- Fe₆PtNi in P4/mmm: vdW-DF-cx DOS within ~0.2 eV of E_F 0.931 states/eV per atom, spin polarisation in the vicinity of the Fermi level -59.83 %, largest local spin magnetic moment μ_spin 2.759 μB
- ZrSi₂CGe₂ in Imm2: r2SCAN (remark: doubtful: it includes the strain energy of another functional's geometry) E_f 0.1 eV atom⁻¹
- CrMn₂Se₃ in C2/m: HSE06 net spin moment 0.2 Bohr magnetons per atom
- WReS4 in P-6m2: rev-vdW-DF2 DOS within ~0.2 eV of E_F 0.547 states/eV per atom, spin polarisation in the vicinity of the Fermi level 15.11 %, largest local spin magnetic moment μ_spin 0.395 μB
- LiGaO₂ (lithium gallate) in Imma: MACE-MPA-0 (machine-learned potential) V/N 9 A^3/atom; vs lab value: LiGaO2 (Pna21): volume = 10.75 Å³/atom (diffraction)
- PrAu₂Cd in Fm3̄m, +0.75% (001) biaxial strain: PBEsol (remark: not the ground state) calculated VBM–CBM gap 0.0 eV
- HfMoS5 in I4mm, at 1 GPa: PBE DOS within ~0.2 eV of E_F 0.534 states/eV per atom
- WMo3 in Cmmm: r²SCAN+SOC DOS within ~0.2 eV of E_F 0.536 states/eV per atom, average electron speed at the Fermi level 7.481 10⁵ m/s
- PdPtNi₂O₄ in C2/m, -1.2% (100) biaxial strain: MACE-MPA-0 (machine-learned potential) energy relative to the unstrained structure 2.200 meV/atom, mean in-plane stress (negative in compression) -2.735 GPa
- gamma-copper(I) iodide: PBE0 calculated VBM–CBM gap 2.9 eV; vs lab value: band gap = 3.0 eV
- TaS₂ (tantalum disulfide), sheet, biaxial strain ε_∥ = +0.8%: CHGNet 0.3.0 (machine-learned potential) (remark: without LO-TO splitting) maximum zone-center phonon frequency (no LO-TO splitting) 326 cm⁻¹
- ordered Sc₀.₅Al₀.₅N in R3̄m: PBEsol V/N 10 A^3/atom
- GeSi₂C₂ in R3m: GFN1-xTB (tight binding) DOS within ~0.2 eV of E_F 0.139 states/eV per atom
- Na₂Ba₂H₃F₃ in P4̄m2, 6 GPa: PBEsol+D3(BJ) CBM effective mass 0.89 m₀
- La₂FeAlO₆ in Fm3̄m: r2SCAN (remark: doubtful) CBM effective mass 1.90 m₀
- HfN (hafnium nitride) in F4̄3m, 5 GPa: PBEsol V/N 14 A^3/atom; vs lab value: HfN (Fm-3m) at ambient pressure: volume = 11.53 Å³/atom (diffraction)